Computed values

Formula	Symmetry	System	Theory	Remark	Result	experimental value
YTaO4	P-4m2	-	PW91	-	theoretical energy gap 2.44 eV	YTaO4 (phase not stated): optical gap = 5.2 eV (luminescence excitation spectrum)
TaNb3C2N2	#12	(100) in-plane biaxial strain of +4.5%	GGA-PBE	-	DOS within ~0.2 eV of E_F 0.405 states/eV per atom; strain energy per atom 67.69 meV/atom; ⟨σ_∥⟩ (tension positive) 21.01 GPa	-
In5GaTe2Se4	P3m1	+3.6% biaxial strain in the (0001) plane, other dimensions held	PBE+D3(BJ)	doubtful	strain energy per atom 17.89 meV/atom	-
ordered Ge0.2Si0.8C	#119	-	GGA-PBE	-	enthalpy of formation -0.13 eV atom⁻¹	-
MnSnSe3	#146	-	GGA-PBEsol	-	DOS within ~0.2 eV of E_F 0.409 states/eV per atom; degree of spin polarisation around E_F 10.43 %; largest on-site spin moment 3.878 μ_B	-
SrTaO3	Pm-3m	on the lattice of BaTaO3	GGA-PBE	-	bulk elastic modulus 150 GPa	-
Ni2PdIn3	#65	-	rSCAN	-	DOS within ~0.2 eV of E_F 0.471 states/eV per atom	-
Tl2BiSbS4	#12	-	PET-OMAD-S (machine-learned potential)	-	atomic volume 25.4 Å3/atom	-
HfNbO4	#115	-	GGA-PBEsol	-	DOS within ~0.2 eV of E_F 0.645 states/eV per atom	-
Ga2Te5	#87	-	HSE	-	theoretical minimum direct energy gap 1.326 eV	Ga2Te5 (I4/m): smallest direct gap = 1.36 eV (film, optical absorption corrected for scattering)
MnZrO3	#148	-	r²SCAN	-	atomic volume 12.2 Å3/atom	-
LaB6	Pm-3m	-	rSCAN	-	DOS within ~0.2 eV of E_F 0.124 states/eV per atom	-
GdGaAl2O6	#8	-	GGA-PBEsol	-	largest on-site spin moment 6.675 μ_B	-
VNbO4	#65	-	GGA-PBEsol	-	total magnetic moment per atom 0.30 μB per atom	-
BaCaZn2Ge2	#187	-	MACE-MPA-0 (machine-learned potential)	-	C44 22.90 GPa	-
ordered Ta0.5Nb0.5P	#44	-	PET-OMAD-S (machine-learned potential)	without LO-TO splitting	highest phonon wavenumber at q = 0 (without LO–TO splitting) 378 cm^-1	-